Computed values

Experimentally, HfC (Fm-3m) has a bulk modulus of 241 GPa (298 K). rock-salt hafnium monocarbide was studied in DFT (PBEsol), where its bulk modulus B equals 256 GPa.
Experimentally, TiNiSn (F-43m) has a bulk modulus of 124.9 GPa. Within PET-OMAD-S (machine-learned potential), half-Heusler titanium nickel tin (F$\bar{4}$3m) is found to have a bulk modulus B of 125 GPa.
HfNi$_2$Si$_2$ (I4/mmm) was studied in DFT (PBEsol) (remark: without LO-TO splitting), where its highest phonon wavenumber at q = 0 (without LO–TO splitting) equals 520 cm⁻¹.
Within DFT (r2SCAN), InAuPdSb (P3m1) is found to have a N(E) within ~0.2 eV of E$_F$ of 0.337 states/eV per atom and an average v$_F$ of 8.859 10⁵ m/s.
GaAl$_2$P$_2$As (I$\bar{4}$m2) was studied in rSCAN, where its hole effective mass (harmonic mean over directions) equals 0.282 m0.
HfNb$_3$C$_4$ (Pm$\bar{3}$m) was studied in DFT (PBE), where its N(E) within ~0.4 eV of E$_F$ equals 0.334 states/eV per atom and its largest normal-mode wavenumber at the simulation cell's Brillouin-zone center equals 638.8 cm⁻¹.
Experimentally, TiAlCu2 (Fm-3m) has a volume of 13.66 Å³/atom (diffraction). TiAlCu$_2$ (P4mm) was studied in DFT (LDA), where its volume per atom equals 13.0 Å³ per atom.
Within DFT (PBEsol), InAl$_2$Sb$_3$ (I$\bar{4}$m2) (remark: without LO-TO splitting) is found to have a highest phonon wavenumber at q = 0 (without LO–TO splitting) of 322 cm⁻¹.
Within rSCAN, InBPSb (P3m1) is found to have a volume per atom of 21.7 Å³ per atom.
Within DFT (r2SCAN), Nb2ZrC3 (P-3m1) is found to have a computed bandgap energy of 0.00 eV.
Within DFT (PBEsol), HfVNbN$_3$ (I4mm) is found to have a C$_{33}$ of 515.5 GPa, a C$_{44}$ of 46.21 GPa, a polarization-averaged intraband plasma energy of 6.622 eV, a basal-plane Drude plasma energy ħω_p of 8.063 eV, a c-axis unscreened plasma energy of 1.242 eV and a product of resistivity and electron mean free path, averaged over directions of 6.874 10⁻¹⁶ Ω m².
Within DFT (r2SCAN), C15 ZrZn$_2$ (ε = -3% along [001], all other strain components zero) (remark: doubtful) is found to have a bulk resistivity at room temperature of 85.5 μΩ·cm.
Within DFT (PBEsol), ScInN2 (P4/mmm) (+2.4% shear strain between [001] and [110]) is found to have a polycrystalline longitudinal elastic wave velocity v$_l$ of 7.366 km/s, a transverse wave speed c$_T$ in a polycrystalline solid of 4.293 km/s and a Debye temperature (elastic) of 621.4 K.
In the lab, Li2CN2 (I4/mmm) shows a volume of 11.78 Å³/atom (diffraction). lithium carbodiimide (I4/mmm) was studied in WC, where its volume per atom equals 11.9 Å³ per atom.
Within DFT (LDA), B$_2$AlP$_2$Sb (P3m1) (remark: without LO-TO splitting) is found to have a highest phonon wavenumber at q = 0 (without LO–TO splitting) of 720 cm⁻¹.
Within DFT (LDA), tantalum diantimonide (C2/m) is found to have a N(E) within ~0.2 eV of E$_F$ of 0.135 states/eV per atom.